Computed values

## orthorhombic lanthanum borate
r²SCAN results
volume: 12.4 Å³/atom
experiment: volume = 12.39 Å³/atom (296 K, diffraction)

## Co3Al2Si in P-3m1, No. 164
r²SCAN results
formation energy: -0.53 eV/atom